First-principles data

D022-TiGa3 (I4/mmm, no. 139) by PET-OMat-S (machine-learned potential) => formation energy from the elements -0.36 eV/atom
ZrMo2N3 (P6322, no. 182) by LDA => formation energy from the elements -1.17 eV/atom
Sb2SeTe2 (R3m), sheet, 3 layers by PBE+D3(BJ) => cleavage energy 0.52 J/m^2
scandium orthoaluminate perovskite, Hf substitutional on Sc (Hf_Sc), with 12.5% hafnium by PBE (remark: doubtful) => total magnetic moment per cell 0.057 Bohr magnetons, maximum site-projected spin moment 0.137 Bohr magnetons
GeSiO4(010) surface (Cc, no. 9), 8.9 Å slab by PBE => ionization energy 6.85 eV
matlockite (PbFCl), (100) surface plane, 4.1 Å slab by GLLB-SC => theoretical direct gap Eg,dir 6.722 eV; vs expt.: bulk PbFCl (P4/nmm): optical gap 4.59 eV (single crystal, transmission edge)
B1 magnesium monoxide(001) surface, 6.3 Å slab by vdW-DF-cx => surface energy per unit area 1.28 J/m^2; vs expt.: surface energy 1.2 J/m² (rock-salt, (001) face)
KYOS (Pmm2, no. 25), neutral K vacancy (V_K), 32-atom supercell, elemental reference states by vdW-DF-cx (remark: doubtful: it includes the strain energy of another functional's geometry) => formation enthalpy 2.44 eV
Co3Al4 (Cm) by PBEsol => volume 12.7 Å³/atom
Ti2AlN MAX phase, S substitutional on N (S_N), site fraction 1/8 by LDA => mean density of states in a window of roughly ±0.4 eV centred on EF 0.456 states/eV per atom
WTiO4 (Pmmm, no. 47) by r2SCAN => formation energy from the elements -2.62 eV/atom
BaSrNbTiO6 (P4/nmm, no. 129) by PBEsol => volume 12.7 Å³/atom